Simulation summary

Compound & Symmetry & System & experiment & Method & Remark & Workfunction [eV] \\
\hline
MgCdZn2O4 & Amm2 & (010) surface, 12.0 Å film & - & revPBE & - & 5.3 \\
CoAl6 & - & (001) film, about 13 Å thick & - & r2SCAN & - & 4.1 \\
rhodium aluminide & - & (110) surface slab, roughly 8 angstroms thick & - & PBEsol & - & 4.9 \\
Hf$_{2}$ZrS$_{6}$ & - & neutral missing hafnium atom (VHf) in a sheet, simulation box of 36 atoms & - & PBEsol & doubtful: the cell's symmetry or starting geometry may have kept it from a lower structure & 6.5 \\
CoNiSi$_{4}$ & I4$_{1}$/amd, #141 & (110) face, film thickness 3.8 Å & - & r2SCAN & - & 4.7 \\
NiPd & R-3m, #166 & (11-20) face, film thickness 8.1 Å & - & PW91 & - & 4.4 \\
WVSe$_{4}$ & - & ultrathin sheet & - & PBEsol & - & 5.4 \\
carbon & R-3m, #166 & ultrathin sheet, 4 layers thick & C (graphene, P63/mmc): work function = 4.5 eV (monolayer, UPS) & HSEsol & doubtful & 4.4 \\
CuGaTe2 & R-3m & (11-20) surface, 6.1 Å film & - & r2SCAN & - & 4.8 \\
fcc palladium & - & (110) face, film thickness 8.2 Å & work function = 5.2 eV (single crystal, (110) face, photoemission) & LDA & - & 5.1 \\
Mg$_{3}$RuC$_{4}$ & Immm, #71 & (100) face, film thickness 8.5 Å & - & PBEsol & - & 3.8 \\
tungsten ditelluride & Pmn2$_{1}$, #31 & ultrathin sheet, thickness 1 layer & WTe2 (Pmn21): work function = 4.9 eV ((001) face, laser ARPES) & LDA & - & 4.6 \\
gallium telluride & - & neutral missing gallium atom (VGa) in a sheet, simulation box of 36 atoms & - & PBE & doubtful & 5.2 \\
NbRu$_{3}$Al$_{2}$ & Cmmm, #65 & (010) face, film thickness 19.1 Å & - & PBEsol & - & 4.7 \\
niobium disulfide & P4$_{2}$/mnm, #136 & (100) face, film thickness 9.0 Å & - & PBE & - & 5.5 \\
GaAlNP & R3m & (11-20) surface, 5.1 Å film & - & LDA & - & 4.6 \\
HfPdBi & I4mm, #107 & (110) face, film thickness 14.3 Å & - & r2SCAN+SOC & - & 3.9 \\
CoGa$_{3}$ & P4$_{2}$/mnm, #136 & (100) face, film thickness 6.3 Å & - & PBE & - & 4.2 \\
PtAgCuZn & - & (110) film, about 9 Å thick (on the ordered crystal's own axes) & - & r2SCAN & - & 4.9 \\
CsCl-type VMn & - & (110) face, film thickness 8.1 Å & - & PBEsol & doubtful & 4.8 \\
Mg$_{3}$Sc & - & (111) surface slab, around 8 angstroms thick, outermost magnesium swapped out for aluminum & - & PBEsol & - & 4.0 \\
triiron silicide & Pm-3m, #221 & (111) face, film thickness 4.1 Å & - & PBE & - & 4.8 \\
CrWMo$_{2}$As$_{4}$I$_{4}$ & - & ultrathin sheet & - & LDA & doubtful & 3.5 \\
Na3In & I4/mmm & (100) surface, 7.3 Å film & - & PBEsol & - & 2.8 \\